crystal & symmetry & theory & remark & result & observed \\
\hline
LaLiNb$_{2}$O$_{7}$ & No. 119 & SevenNet-l3i5 (machine-learned potential) & - & E$_{form}$ -2.74 eV/atom & - \\
anatase HfO$_{2}$ & No. 141 & GGA-PBEsol & - & frequency of the lowest Γ-point optical mode (negative values denote imaginary frequencies) 116.6 cm-1; mean high-frequency relative permittivity 4.140; static refractive index n(0) averaged over directions 2.035; n$_{e}$ − n$_{o}$ -0.025 & HfO2 (phase not stated): electronic permittivity = 4 (refractive index squared), refractive index = 1.95 (infrared) \\
cubic double perovskite Ba$_{2}$NbO$_{6}$Y & - & PET-OMAD-S (machine-learned potential) & - & V/N 14.9 Å³ per atom & volume = 14.99 Å³/atom (diffraction) \\
ordered GeSe$_{0.75}$S$_{0.25}$ & No. 221 & GGA-PBE & without LO-TO splitting & maximum zone-center phonon frequency (no LO-TO splitting) 116 cm-1 & - \\